Calculated properties

Q: What does r²SCAN+U give for Cs16Li16Co7O27(BO3)(O2) (#1)?
A: The mean atomic volume is 16.6 Å³/atom.

Task: estimate the DFT (r2SCAN) result for Fe3Si (Fm-3m).
Answer: mean atomic volume 11.1 Å³/atom
In experiments on Fe3Si (Fm-3m), the volume is 11.24 Å³/atom (diffraction).

Task: estimate the HSE06+D3 result for B15PN16 (P-3m1).
Answer: mean atomic volume 10.1 Å³/atom

Task: estimate the r²SCAN+rVV10 result for Hg4Zn3BeSe8 (P-4).
Answer: mean atomic volume 24.6 Å³/atom

Task: estimate the vdW-DF-cx result for LaTe3 (#11).
Answer: mean atomic volume 34.2 Å³/atom

Q: What does r²SCAN+rVV10 give for MgSn2(BO3)2(CO3)2 (#148)?
A: The mean atomic volume is 10.3 Å³/atom.

Task: estimate the r²SCAN+rVV10 result for K17Mg9CdOF35 (#107).
Answer: mean atomic volume 14.3 Å³/atom

Task: estimate the DFT (r2SCAN) result for CoCuZnGa (#216) (spin-restricted).
Answer: mean atomic volume 12.0 Å³/atom

Q: What does DFT (r2SCAN) give for K2Zr6O4N5 (#12)?
A: The mean atomic volume is 14.6 Å³/atom.

Task: estimate the DFT (r2SCAN) result for RhSnCl5 (#4).
Answer: mean atomic volume 29.9 Å³/atom

Q: What does DFT-PBEsol give for Al23O7 (#156)?
A: The mean atomic volume is 13.4 Å³/atom.

Q: What does DFT (r2SCAN) give for ZnGeBr6 (#15)?
A: The mean atomic volume is 37.0 Å³/atom.

Q: What does DFT (r2SCAN) give for Pt6TiV3Te3Se9S8 (P3)?
A: The mean atomic volume is 23.0 Å³/atom.

Task: estimate the DFT (r2SCAN) result for Pt3Ge (#140).
Answer: mean atomic volume 15.3 Å³/atom

Task: estimate the DFT (r2SCAN) result for Mg3Ga4O9 (#12).
Answer: mean atomic volume 10.2 Å³/atom

Task: estimate the rev-vdW-DF2 result for Ba4InO (#63).
Answer: mean atomic volume 36.4 Å³/atom